ScGa2AlN4 (Pm) by PBE (remark: doubtful) → hole mass (harmonic mean over directions) 2.774 m_e
NbW2Al (Fm-3m) by LAK → formation energy 0.15 eV/atom
V3BiSb (R-3m), +1% biaxial strain in the (0001) plane, other dimensions held by PET-OMat-S (machine-learned potential) → energy relative to the unstrained cell 2.444 meV/atom, mean in-plane stress, positive in tension 2.032 GPa
KYAu2Al2 (Cm) by PBE → volume 23.0 Å³/atom
smithsonite (ZnCO3), (0001) plane strained biaxially by +0.8% by r2SCAN (remark: without LO-TO splitting) → highest zone-center phonon frequency 1409 cm-1; vs experimental value: unstrained ZnCO3 (R-3c): highest zone-centre phonon = 1408 cm⁻¹ (powder, Raman)
SnGe2Se2Te (P3m1), +1.5% [11-20] uniaxial strain, lateral dimensions fixed by PBE → calculated band gap 0.39 eV
BaCaTi2O6 (Fm-3m), (110) plane strained biaxially by +1% by PET-OMAD-S (machine-learned potential) → lowest optical phonon at the zone centre (negative if imaginary) -176.2 cm⁻¹
NbMo3 (Cmmm), +1% uniaxial strain parallel to [010] by r2SCAN → longest distance from Nb to its first shell of neighbours 2.796 Å, mean transverse strain -0.316 %